Crystal & Space group & System & measured & Method & Remark & Calculated VBM–CBM gap [eV] \\
\hline
wurtzite AlN & P6$_3$mc, No. 186 & - & band gap = 6.2 eV (wurtzite, 300 K, direct) & DFT-HSE06 & - & 5.4 \\
Br$_8$Ge$_3$Sn & P$\bar{6}$m2, No. 187 & -3% biaxial strain in the (0001) plane & - & HSE06@PBE & - & 1.9 \\
C$_2$SiTi & R3m, No. 160 & +1.6% uniaxial strain along [0001] & - & GW (G₀W₀@PBE) & - & 1.7 \\
Ge$_3$N$_8$Si$_3$ & R$\bar{3}$m, No. 166 & -2.4% uniaxial strain along [0001] & - & HSE06@PBE & - & 3.9 \\
CdZn2P2 & P-42m & at 15 GPa & - & DFT-PBEsol & - & 0.0 \\
In5Al2SbAs6 & Imm2 & - & - & PBE0 & - & 1.2 \\
Al$_5$InP$_6$ & P3m1, No. 156 & - & - & RPBE & - & 1.3 \\
antifluorite GeMg$_2$ & Fm$\bar{3}$m, No. 225 & at 1 GPa & GeMg2 (Fm-3m) at ambient pressure: band gap = 0.54 eV (polycrystal) & DFT-PBE & doubtful: the gap is so narrow that the bands may be crossed or inverted & 0.1 \\